First-principles data

r2SCAN+rVV10 gives Ba4In6Bi7 [Im-3m] a mean Bader atomic volume of barium of 29.4 Å3, a mean Bader atomic volume of indium of 31.9 Å3 and a mean Bader atomic volume of bismuth of 36.9 Å3.
DFT (r2SCAN) predicts that intermetallic Er6Ni2Ga [Immm, orthorhombic] has a Ga 4p PDOS per atom integrated over occupied states of 2.6 and a centre of gravity of the occupied Ga 4p states with respect to the Fermi energy of -1.89 eV.
DFT (r2SCAN) gives 99Ru Mössbauer spectroscopy of yttrium iron ruthenium silicide (YFeRuSi2) [I-4m2, tetragonal] a Ru isomer shift δ (vs. Ru metal) of -0.25 mm/s, an eQV_zz(Ru) of 0.06 mm/s, a Vzz at the Ru nucleus of 0.77 ×10²¹ V/m² and a (Vxx − Vyy)/Vzz at the Ru site of 0.72.
r2SCAN+rVV10 gives barium indium selenide (Ba2In2Se5) [Pbca, orthorhombic] a calculated minimum direct band gap of 1.91 eV.
DFT (r2SCAN) predicts that strontium ruthenium oxide (Sr4Ru2O9) [P321, trigonal] has a Ru 4d PDOS per atom integrated over occupied states of 5.6, a VBM-referenced center of mass of the occupied Ru 4d partial DOS of -4.21 eV, an O 2p PDOS per atom integrated over occupied states of 5.0 and a VBM-referenced center of mass of the occupied O 2p partial DOS of -2.80 eV.
DFT (r2SCAN) predicts that Cu2Cr3GeS8 [R-3m, rhombohedral] has a largest magnetic moment from the spin density integrated over an atomic sphere of 2.68 Bohr magnetons.
DFT (r2SCAN) predicts that BaPdPtGa2 [I-4m2] has a Ba 5p PDOS per atom integrated over occupied states of 5.9, a centre of gravity of the occupied Ba 5p states with respect to the Fermi energy of -13.58 eV, a Pd 4d PDOS per atom integrated over occupied states of 9.3, a centre of gravity of the occupied Pd 4d states with respect to the Fermi energy of -3.31 eV, a Pt 5d PDOS per atom integrated over occupied states of 9.0 and a centre of gravity of the occupied Pt 5d states with respect to the Fermi energy of -3.44 eV.
DFT (r2SCAN) predicts that intermetallic HfTcRhSn [F-43m, cubic] has a Sn 5s PDOS per atom integrated over occupied states of 1.2, a centre of gravity of the occupied Sn 5s states with respect to the Fermi energy of -9.25 eV, a Sn 5p PDOS per atom integrated over occupied states of 2.7 and a centre of gravity of the occupied Sn 5p states with respect to the Fermi energy of -4.57 eV.
r2SCAN+rVV10 gives lithium silver copper bromide (LiAg2CuBr4) [Pmn2_1, orthorhombic] an electron band mass of 0.29 m0.
DFT (r2SCAN) gives intermetallic LaIrCuAl5 [Imm2, orthorhombic] an unsigned quadrupole coupling constant (QCC) of Cu of 5.79 MHz and a highest Cu NQR frequency of 3.23 MHz.
DFT (r2SCAN) predicts that La5Pb3P [P63/mcm] (remark: metallic, and in good metals electrons carry most of the heat) has a B/G of 1.76, a longitudinal wave speed cL of 3.50 km/s, a S-wave velocity VS of 1.99 km/s, a mean sound velocity vm of 2.22 km/s, a Debye characteristic temperature of 206 K and a minimum lattice thermal conductivity κ_min of 0.41 W/(m·K).
DFT (r2SCAN) predicts that intermetallic Ca3Au4Zn2 [C2/m, monoclinic] has an elastic constant C46 of -1.0 GPa.
r2SCAN+rVV10 gives C13H15ClINO2 [P-1, triclinic] an average net Bader charge per C atom of 0.04 e, an average net Bader charge per H atom of 0.26 e, an average net Bader charge per O atom of -1.26 e, an average net Bader charge per N atom of -1.39 e, an average net Bader charge per I atom of 0.14 e and an average net Bader charge per Cl atom of -0.76 e.
r2SCAN+SOC predicts that strontium manganese niobium oxide (Sr2MnNbO6) [I4/m, tetragonal] has a μ_orb of Mn (spins ∥ c) of -0.026 Bohr magnetons and a m_orb(Mn) for M ∥ [4 −1 0] of -0.005 Bohr magnetons.
DFT (r2SCAN) predicts that sodium tin oxide (Na2SnO3) [C2/c, monoclinic] has a hydrostatic pressure coefficient of the energy gap of 63.8 meV/GPa, a calculated band-gap deformation potential dE_g/d ln V of -5.85 eV, a calculated volume deformation potential of the minimum direct band gap of -5.46 eV and a bulk modulus B of 91.8 GPa.
DFT (r2SCAN) gives Fe2Rh6Ir [C2/m] a Fe 3d PDOS per atom integrated over occupied states of 6.5, a centre of gravity of the occupied Fe 3d states with respect to the Fermi energy of -3.35 eV, a Rh 4d PDOS per atom integrated over occupied states of 8.2, a centre of gravity of the occupied Rh 4d states with respect to the Fermi energy of -2.99 eV, an Ir 5d PDOS per atom integrated over occupied states of 7.8 and a centre of gravity of the occupied Ir 5d states with respect to the Fermi energy of -3.63 eV.
r2SCAN+rVV10 gives gold sulfide (Au2S) [P4/nmm, tetragonal] an Im ε_inter at ħω = 0.5 eV of 0.06, an Im ε_inter at ħω = 0.75 eV of 2.9, an Im ε_inter at ħω = 1 eV of 4.6, an Im ε_inter at ħω = 1.25 eV of 6.8, an Im ε_inter at ħω = 1.5 eV of 5.9 and an Im ε_inter at ħω = 2 eV of 7.3.
DFT (r2SCAN) gives intermetallic La3Mg [C2/m, monoclinic] a free-carrier plasma energy without interband screening of 3.56 eV, a lowest bare plasma energy over all polarisations of 2.90 eV, a ħω of the lowest plasmon of 10.36 eV, a −Re(ε)/Im(ε) at a wavelength of 633 nm of 0.70, a solar energy absorption of an opaque layer of 29 % and a T_vis of a 10 nm film of 21 %.
r2SCAN+rVV10 gives CsPdPaTe3 [P21/m] a Pd local moment of -0.04 Bohr magnetons.
DFT (r2SCAN) gives intermetallic V2Mo3Ru [I4_1/amd, tetragonal] a rigidity modulus of 115 GPa, an E of 300 GPa, a Poisson's ratio of 0.31, a crystallographic density Dx of 9.39 g/cm³, a bulk modulus B of 259 GPa and a universal anisotropy index A^U of 0.26.
hybrid DFT (HSE06) predicts that cerium iridium hydride (CeIrH6) [R-3m, rhombohedral] has a calculated minimum direct band gap of 3.72 eV.
DFT (r2SCAN) gives LiNi6Si6 [P6/mmm] a mean Bader atomic volume of lithium of 3.3 Å3, a mean Bader atomic volume of nickel of 11.6 Å3 and a mean Bader atomic volume of silicon of 13.3 Å3.
DFT (r2SCAN) gives intermetallic Ca2NiRh2 [Immm, orthorhombic] a V/N of 19 Å³ per atom.
DFT (r2SCAN) predicts that NaLa(SeO3)2 [P21/c] has an average net Bader charge per Na atom of 0.90 e, an average net Bader charge per La atom of 2.30 e, an average net Bader charge per Se atom of 2.01 e and an average net Bader charge per O atom of -1.20 e.
hybrid DFT (HSE06) gives yttrium vanadium oxide (YVO4) [Cmcm, orthorhombic] a calculated minimum direct band gap of 4.89 eV and a calculated band-gap energy (incl. SOC) of 4.88 eV. When YVO4 (zircon, I41/amd) is measured, the band gap is 3.8 eV (single crystal, optical absorption and reflectance).
DFT (r2SCAN) predicts that NaSiP [Cmcm, orthorhombic] has a V/N of 20 Å³ per atom.
DFT (r2SCAN) predicts that intermetallic TiCoIn [Cmcm, orthorhombic] has a mean Bader atomic volume of titanium of 11.1 Å3, a mean Bader atomic volume of cobalt of 16.0 Å3 and a mean Bader atomic volume of indium of 23.6 Å3.
DFT (r2SCAN) gives intermetallic LaYIn [P6_3/mmc, hexagonal] an Im ε_inter at ħω = 3 eV of 11 and an Im ε_inter at ħω = 5 eV of 5.7.
DFT (r2SCAN) predicts that Sr3Al2ZrO9 [P-3m1] has a rigidity modulus of 84.4 GPa, an E of 216 GPa, a Poisson's ratio of 0.28, a crystallographic density Dx of 5.09 g/cm³, a bulk modulus B of 161 GPa and a universal anisotropy index A^U of 0.03.
DFT (r2SCAN) gives Cu3Au4Ga2 [C2/m] a Cu-3d N(EF) per eV per Cu atom of 0.10, an Au-5d N(EF) per eV per Au atom of 0.10, a Ga-4s N(EF) per eV per Ga atom of 0.14 and a Ga-4p N(EF) per eV per Ga atom of 0.41.
DFT (r2SCAN) gives intermetallic Nb2Ni9Au [P4/mmm, tetragonal] a Nb 4d PDOS per atom integrated over occupied states of 4.4, a centre of gravity of the occupied Nb 4d states with respect to the Fermi energy of -3.61 eV, a Ni 3d PDOS per atom integrated over occupied states of 8.8, a centre of gravity of the occupied Ni 3d states with respect to the Fermi energy of -2.13 eV, an Au 5d PDOS per atom integrated over occupied states of 9.7 and a centre of gravity of the occupied Au 5d states with respect to the Fermi energy of -5.06 eV.
DFT (r2SCAN) gives MgTi2MnIr2Ga2 [P-4m2, tetragonal] an elastic constant C11 of 299 GPa, an elastic constant C12 of 54.7 GPa, an elastic constant C13 of 151 GPa, an elastic constant C33 of 207 GPa, an elastic constant C44 of 113 GPa and an elastic constant C66 of 11.6 GPa.